Simulation summary

formula, space group, measured, functional, volume [Å³/atom]
tetragonal Hf2Nb2Ru, #139, -, r2SCAN meta-GGA, 18.2
orthorhombic BaH6K4, #63, -, r2SCAN meta-GGA, 22.1
monoclinic BiSe2Sn4Te, #10, -, r2SCAN+rVV10, 28.8
triclinic Ag2Br8NpPb, #2, -, r2SCAN+U, 33.8
cubic Fr2I6Pu, #225, -, r2SCAN+rVV10, 46.0
VPd2Pt9, P4/mmm, -, r2SCAN meta-GGA, 15.0
Sc3Mg3Pd2Au, P-62m, -, r2SCAN meta-GGA, 19.5
cubic Cs2F6NaPu, #225, -, r2SCAN meta-GGA, 19.4
rhombohedral AsNa4S8Sc3, #166, -, r2SCAN meta-GGA, 20.1
tetragonal CSi2ThV2, #123, -, r2SCAN meta-GGA, 15.1
BaAg6Bi2, P4/mmm, -, r2SCAN+rVV10, 24.0
monoclinic S4Sn5Te, #12, -, r2SCAN+rVV10, 25.6
orthorhombic BiRh2Si, #26, -, r2SCAN meta-GGA, 17.6
Sc4Ni2In5, P2/m, -, r2SCAN meta-GGA, 20.3
monoclinic MoTe3, #14, -, r2SCAN+rVV10, 27.8
tetragonal GeRu5Sc2Si2, #127, -, r2SCAN meta-GGA, 14.7
K3Sr2PaTe6, C2/m, -, r2SCAN+rVV10, 37.9
monoclinic C3Ga3Mn2Ti4, #15, -, r2SCAN meta-GGA, 12.9
orthorhombic At4Na3Tl, #65, -, r2SCAN+rVV10, 38.1
orthorhombic CuHfNaS3, #63, -, r2SCAN meta-GGA, 19.3
monoclinic PtSn2, #14, PtSn2 (Fm-3m): volume = 22.19 Å³/atom (diffraction), r2SCAN meta-GGA, 23.2
tetragonal BiPt6Zn, #123, -, r2SCAN meta-GGA, 16.1
Rb2YAcSe4, P2/m, -, r2SCAN+rVV10, 33.1
monoclinic Ag3Al2Ga2, #12, -, r2SCAN meta-GGA, 17.9